formula & space group & system & method & remark & result & expt. \\
\hline
BaCr$_{2}$F$_{6}$ & I4$_{1}$22 & - & r²SCAN+U & - & maximum local moment m$_{max}$ 3.02 μ_B; net magnetization 0.00 T; energy gain of the FM state over the most stable alternative spin configuration -96 meV per magnetic atom & - \\
EuYb$_{2}$P$_{2}$ & P$\bar{3}$m1 & - & r2SCAN & - & density ρ 6.96 g cm⁻³; energy relative to the most stable decomposition products 77 meV per atom; E$_{coh}$ 3.93 eV atom⁻¹; electronic density of states at the Fermi level N(E$_{F}$) 0.91 per eV per atom & - \\
Li3(BF4)F2 & P21/m & - & PBE & - & formation energy -2.9 eV atom⁻¹ & - \\
chalcopyrite BeSiN$_{2}$ & - & - & DD-r²SCANH & - & calculated energy gap 5.9 eV & - \\
Ta$_{3}$Nb$_{2}$S$_{2}$ & I4/mmm & - & r²SCAN+rVV10 & - & net magnetization 0.0 Bohr magnetons per atom & - \\
Ba2GeS4 & Pnma & - & r²SCANh & - & V/N 27 Å³ per atom & volume 26.92 Å³/atom (diffraction) \\
LuSbTe & P4/nmm & no spin & r2SCAN & - & density ρ 8.65 g cm⁻³; E$_{coh}$ 4.15 eV atom⁻¹; electronic density of states at the Fermi level N(E$_{F}$) 0.16 per eV per atom & - \\
Ti$_{2}$In & P$\bar{3}$m1 & - & r2SCAN & - & maximum local moment m$_{max}$ 1.36 μ_B; net magnetization 0.17 T; absolute spin polarisation at the Fermi level 12 % & - \\
VCrNi$_{4}$ & Pmmm & - & r2SCAN & - & net magnetization 0.0 Bohr magnetons per atom & - \\
Zr$_{2}$In & P6$_{3}$/mmc & - & the RPA on formation and cohesion (on PBEsol's orbitals) & from hcp Zr and fcc In & RPA-calculated E$_{form}$ -0.32 eV atom⁻¹ & - \\
C15 CaPd$_{2}$ & Fd$\bar{3}$m & - & PBE & - & formation energy -0.7 eV atom⁻¹ & - \\
Mg$_{3}$Ni$_{4}$O$_{8}$ & C2/m & - & r²SCAN+U & - & formation energy -1.9 eV atom⁻¹ & - \\